{"compound": "jadarite NaLiHSiB3O8", "method": "r2SCAN+D3", "incompressibility [GPa]": 58}
{"compound": "potassium chloride (KCl)", "method": "revPBE", "incompressibility [GPa]": 13, "experiment": "bulk modulus = 17 GPa (300 K, isothermal)"}
{"compound": "cadmium silicon phosphide chalcopyrite", "method": "r2SCAN0", "incompressibility [GPa]": 89, "experiment": "bulk modulus = 97 GPa (chalcopyrite)"}
{"compound": "monoclinic CuMnO2", "method": "LAK, Reuss's bound, as under hydrostatic pressure", "incompressibility [GPa]": 99, "experiment": "bulk modulus = 116 GPa (monoclinic distorted delafossite, powder, synchrotron XRD in diamond anvil cell)"}